crystal & symmetry & system & functional & remark & result & lab value \\
\hline
tetragonal lead titanate & P4mm & Ti-site Ru, sublattice concentration 1/8 & optB86b-vdW & doubtful & computed largest eigenvalue gap in the neighborhood of the Fermi level 0.689 eV & - \\
GaN6Sc2Y3 & Cm & neutral N vacancy (next to 1 Sc and 5 Y), 36-atom cell, chemical potentials of the pure elements & WC & doubtful: it includes the strain energy of another functional's geometry & ΔEf 4.2 eV & - \\
Ti2MoGe2Si4 & C222 & (001) surface, 13.1 Å film & HSE06 & doubtful: it includes the strain energy of another functional's geometry & surface energy 2.3 J m-2 & - \\
AlO3Ti & Pnma & - & SCAN & doubtful: the gap is so narrow that the bands may be crossed or inverted & computed band gap 0.1 eV & - \\
Mn3Ga2Al2 & - & (100) film, about 8 Å thick (on the ordered crystal's own axes) & HSE06 & - & computed band gap 0.0 eV & - \\
MgNiSc2 & P4/mmm & Mg-site Ag, sublattice concentration 1/8 & GAM & - & density of states N(E) averaged over approximately EF ± 0.4 eV 0.897 states/eV per atom & - \\
Hf3Si2 & P4/mbm & (101) face, 8.0 Å thick film & rev-vdW-DF2 & doubtful: it includes the strain energy of another functional's geometry & surface energy 2.6 J m-2 & - \\
beta1-Cu3Al & Fm-3m & Cd substituting for Al, 1 in 8 & r2SCAN+SOC & - & density of states N(E) averaged over approximately EF ± 0.4 eV 0.262 states/eV per atom & - \\
AsGaSZn & R3m & - & r2SCAN+D3(BJ) & - & volume 21 Å³ per atom & - \\
Hf2RhZn & - & (110) film, about 9 Å thick, with Ir for the outermost Rh & optB88-vdW & - & WF 4.5 eV & - \\
ordered Ta0.25Nb0.75As0.125P0.875 & Amm2 & neutral P self-interstitial, 32 atoms per supercell & r2SCAN & - & max. displacement of host atoms 0.296 Å & - \\
Ba2SrFeO6 & I4/m & - & PET-OMat-S (machine-learned potential) & - & volume 15 Å³ per atom & - \\
triiron aluminide & Fm-3m & Fe-site Ga (next to 8 Fe), with 16.7% gallium & HSE12s & doubtful: the cells may differ in a second way, such as a distortion that only some of them made, so their differences needn't come from the stated change & density of states N(E) averaged over approximately EF ± 0.4 eV 0.243 states/eV per atom; spin polarization near the Fermi level -24.51 %; net spin magnetic moment per cell 13.98 μB; largest atomic spin magnetic moment 3.188 μB & - \\
BaCuPS4 & I-4 & (100) face, 10.1 Å thick film & HSE06 & - & ionization energy 5.8 eV & - \\
CuLaPdSb2 & P4/nmm & neutral B interstitial, 40 atoms per supercell & r2SCAN+D3(BJ) & - & density of states N(E) averaged over approximately EF ± 0.4 eV 0.329 states/eV per atom & - \\
Y3Ge2 & P4/mbm & - & SevenNet-l3i5 (machine-learned potential) & - & GH 32.45 GPa; Young's modulus (Voigt–Reuss–Hill average) 84.48 GPa; elastic constant C11 121.3 GPa; elastic constant C12 47.63 GPa; elastic constant C13 50.68 GPa; elastic constant C33 100.2 GPa & - \\
Co5Ru2 & - & (0001) film, ~14 Å slab cut parallel to {111} of the cubic parent structure, with Ir occupying the outermost Ru sites & PBEsol & - & WF 5.6 eV & - \\
wurtzite indium phosphide & - & - & HSE06 & - & computed largest eigenvalue gap in the neighborhood of the Fermi level 1.421 eV; computed energy of the lowest unoccupied state relative to the highest occupied state 1.421 eV & InP (P63mc): band gap = 1.42 eV (nanostructure, 300 K, photoluminescence) \\
Sn4Sr3Zn2 & - & (110) film, ≈9-Å-thick layer with the outermost Sn substituted by Ge, indices in the ordered crystal's lattice basis & r2SCAN & - & WF 3.0 eV & - \\
IrSn2 & Fm-3m & (311) face, 7.7 Å thick film & PBEsol & - & WF 4.6 eV & - \\
As2B2GaSb & Imm2 & (100) face, 5.3 Å thick film & r2SCAN+SOC & - & density of states N(E) averaged over approximately EF ± 0.2 eV 0.088 states/eV per atom & - \\
Ga5IrSc3 & P31m & neutral Ir on the Sc site, 27-atom cell, chemical potentials of the pure elements & r2SCAN & - & ΔEf 2.6 eV & - \\
half-Heusler MnNiSb & F-43m & - & PBEsol & - & a 5.819 Å; D_calc 7.933 g/cc; average nearest-neighbor distance 2.520 Å; shortest interatomic contact 2.520 Å & a = 5.925 Å (C1b half-Heusler), density = 7530 kg/m³ (C1_b half-Heusler) \\
melilite-type CdGe2OS6Sr2 & - & - & DD-PBE0 & - & computed band gap 4.1 eV & band gap = 2.95 eV (optical) \\